compound  space group  functional  volume [Å³ per atom]  experimental value
ScMg3  I-43m  DFT-r2SCAN  23  -
cubic MgSc2S4  Fd-3m, #227  DFT-r2SCAN  22  volume = 21.43 Å³/atom (diffraction)
orthorhombic NbRh  Pmma, #51  DFT-PBE  16  volume = 15.25 Å³/atom (diffraction)
orthorhombic SrTbAl4  Pmma, #51  DFT-r2SCAN  22  -
monoclinic CsPd4Sb4  P2/m, #10  r2SCAN+rVV10  32  -
rhombohedral Ba4Pd11Cd2  R-3m, #166  DFT-r2SCAN  22  -
tetragonal AcIrGaSn2  P4/nmm, #129  BEEF-vdW  25  -
cubic Ca2SnSe4  Fd-3m, #227  DFT-r2SCAN  29  -
hexagonal KW2P3  P6_3/mmc, #194  DFT-PBE  18  -
tetragonal UIrSi3  I4mm, #107  DFT-r2SCAN  17  -
triclinic CsZnSnF5  P-1, #2  DFT-r2SCAN  18  -
KScCu2Sn2  R-3m  DFT-r2SCAN  25  -
tetragonal RbTlF2  P4/nmm, #129  r2SCAN+rVV10  20  -
Sr2NiZrO6  R-3  r2SCAN+U  12  -
FeSi-type PdGa  -  DFT-r2SCAN  15  volume = 14.68 Å³/atom (295 K, diffraction)
hexagonal AcIr2P  P6_222, #180  DFT-PBE  20  -
La3C2N2  C2/m  r2SCAN+rVV10  18  -
tetragonal MgCr2Ge2  I4/mmm, #139  DFT-PBE  17  -
trigonal Pd3P2S8  P-3m1, #164  r2SCAN+rVV10  23  volume = 22.54 Å³/atom (diffraction)
monoclinic Ga9Al7O24  Pm, #6  DFT-r2SCAN  10  -
ThNb2Si2C  P4/mmm  DFT-r2SCAN  17  -
rock-salt NpSb  -  DFT-r2SCAN  32  volume = 30.58 Å³/atom (diffraction)
YScO2Te  Cmcm  DFT-HSE06  18  -
LaAuC  C2/m  r2SCAN+rVV10  20  -